Simulation summary

Task: estimate the r2SCAN meta-GGA result for Ta2O5 in Cmmm (+1.5% biaxial strain in the (001) plane).
Answer: ΔE vs. the undeformed cell 11.23 meV per atom and ⟨σ∥⟩ (tension positive) 8.364 GPa

Q: What does RPBE give for LuAgOS in I-4m2?
A: The atomic volume is 18.7 Å3/atom.

Experiment gives unstrained CdS (wurtzite, zincblende) a static permittivity of 8.9 (300 K).
Q: What does DFT (PBE) give for zinc-blende CdS in F-43m (-3% biaxial strain in the (111) plane) (remark: doubtful)?
A: The static dielectric constant is 10.0.

Q: What does MACE-MPA-0 (machine-learned potential) give for Ba2TiPbO6 in P4mm?
A: The lowest optical-branch frequency at the BZ center (negative for an imaginary mode) is 63.02 cm-1.

Task: estimate the PBE+D3(BJ) result for antifluorite Rb2S in Fm-3m (at 1 GPa) (remark: without LO-TO splitting).
Answer: top zone-centre optical mode 163 cm-1

Q: What does DFT-LDA give for SnCo in Pm-3m?
A: The near-Fermi-level density of states (DOS, window half-width ≈ 0.2 eV) is 1.061 states/eV per atom, the average band velocity magnitude at EF is 2.451 10⁵ m/s, the DOS spin polarization near EF is -46.29 %, the highest spin moment of any atom is 0.406 μ_B, the GH is 33.38 GPa and the polycrystalline Young's modulus (Hill) is 93.74 GPa.

Q: What does MACE-MPA-0 (machine-learned potential) give for Ba₂SbTaO₆ in P4/mmm?
A: The GH is 54.37 GPa, the polycrystalline Young's modulus (Hill) is 140.2 GPa, the C11 is 220.2 GPa, the C12 is 62.06 GPa, the C13 is 67.97 GPa and the C33 is 167.3 GPa.

Task: estimate the MACE-MPA-0 (machine-learned potential) result for GaYO₃ in R32 (R32 site ordering, fraction of unlike pairs = 57%).
Answer: atomic volume 12.4 Å3/atom

Q: What does WC give for ferroelectric NbLiO₃?
A: The harmonic mean of the directional hole effective masses is 1.847 m_e.

Q: What does DFT (PBEsol) give for body-centered cubic Au?
A: The near-Fermi-level density of states (DOS, window half-width ≈ 0.2 eV) is 0.284 states/eV per atom and the average band velocity magnitude at EF is 13.98 10⁵ m/s.

When unstrained CaTiO3 (Pnma) is measured, the static permittivity is 167.7 (298 K, at 1 kHz).
Q: What does DFT (PBEsol) give for CaTiO3 in P4mm (on the lattice of SrTiO3) (remark: doubtful: two programs disagree under PBEsol)?
A: The static dielectric constant is 277.7.

Task: estimate the DFT (PBEsol) result for Ga₃InO₆ in Cm (-2.4% (100) biaxial strain, out-of-plane dimension fixed).
Answer: ΔE vs. the undeformed cell 5.537 meV per atom and ⟨σ∥⟩ (tension positive) -1.788 GPa

Task: estimate the DFT (PBE) result for TaAs in I4₁md.
Answer: compression modulus 176 GPa

Q: What does GFN1-xTB (tight binding) give for Nb₂SSe₃ in P3m1?
A: The lowest optical-branch frequency at the BZ center (negative for an imaginary mode) is -37.37 cm-1.

Experiment gives MgO (rocksalt, Fm-3m) a highest zone-centre phonon of 396 cm⁻¹ (single crystal, 300 K, infrared spectroscopic ellipsometry).
Task: estimate the DFT (PBEsol) result for zinc blende MgO (remark: without LO-TO splitting).
Answer: top zone-centre optical mode 500 cm-1

Q: What does DFT (PBEsol) give for Hf₂Ba₂P₃Cl₃ in P-6m2 (-3% (0001) biaxial strain)?
A: The unit cell dimension a is 6.486 Å, the cell length c is 6.225 Å, the volumetric mass density is 6.084 g/cm³, the average nearest-neighbor distance is 2.705 Å, the shortest Hf nearest-neighbour distance is 2.540 Å and the largest Hf–ligand distance in the first coordination shell is 2.749 Å.

Task: estimate the DFT (PBE) result for wurtzite SnC in P6₃mc.
Answer: calculated bandgap energy 0.82 eV

Task: estimate the DFT (PBEsol) result for HfTiGe2 in Pmma.
Answer: atomic volume 16.9 Å3/atom

Q: What does DFT (PBE) give for MgScGaSnN4 in Pm (remark: doubtful: it includes the strain energy of another functional's geometry)?
A: The E_f is -0.61 eV/atom.

Q: What does DFT (PBE) give for CrPb₂Tl₂O₆ in I4/mmm (in the Tl₂Pb₂CuO₆ lattice)?
A: The net spin moment is 0.14 μ_B/atom.

Experimentally, unstrained BP (F-43m) has a band gap of 2.0 eV (298 K).
Task: estimate the GLLB-SC result for BP in F-43m (in the BAs lattice).
Answer: calculated bandgap energy 2.13 eV

Q: What does PBE+D3(BJ) give for GaCuF₂Cl₂ in P4mm?
A: The E_f is -1.24 eV/atom.

Q: What does RPBE give for AlRu₂Ti in Fm-3m (in the TiNi₂Al lattice)?
A: The compression modulus is 290 GPa.

Task: estimate the DFT (PBE) result for a two-dimensional crystal of TaTe₂.
Answer: vacuum work function 4.91 eV

Q: What does DFT (PBE) give for Nb₃TaC₄ in R-3m?
A: The near-Fermi-level density of states (DOS, window half-width ≈ 0.2 eV) is 0.362 states/eV per atom.

Task: estimate the r2SCAN meta-GGA result for FeGa in Pm-3m.
Answer: near-Fermi-level density of states (DOS, window half-width ≈ 0.2 eV) 0.993 states/eV per atom, average band velocity magnitude at EF 3.636 10⁵ m/s, DOS spin polarization near EF -72.78 % and highest spin moment of any atom 2.421 μ_B

Q: What does HSE06 hybrid DFT give for Ni4TiSiO8 in F-43m (on the lattice of Ni4TiGeO8)?
A: The calculated bandgap energy is 4.19 eV.

Q: What does DFT (PBEsol) give for InScY₆N₈ in R-3m (-3% (10-10) biaxial strain)?
A: The perpendicular strain ε⊥ along the (10-10) normal is 1.783 %.

Task: estimate the DFT (PBEsol) result for Mn2Ag4GaPb in R-3m.
Answer: net spin moment 1.04 μ_B/atom

Task: estimate the DFT (PBE) result for PtCo₂TiSi₄ in Pm (uniaxial strain ∥ [100]: -1%).
Answer: unit cell dimension a 5.453 Å, b-axis lattice constant 3.266 Å, cell length c 6.130 Å, volumetric mass density 7.197 g/cm³, average nearest-neighbor distance 2.347 Å and shortest Pt nearest-neighbour distance 2.433 Å

Q: What does GW (G0W0@PBE) give for As2Sb2SeTe5 in Pm (+1% biaxial strain in the (001) plane, other dimensions held) (remark: doubtful: the k-points may have missed a band edge, or a crossing of bands)?
A: The calculated minimum direct energy gap is 0.322 eV.

Task: estimate the DFT (PBEsol) result for VZrO₄ in Pmc2₁ (in the TiVO₄ lattice).
Answer: calculated bandgap energy 0.00 eV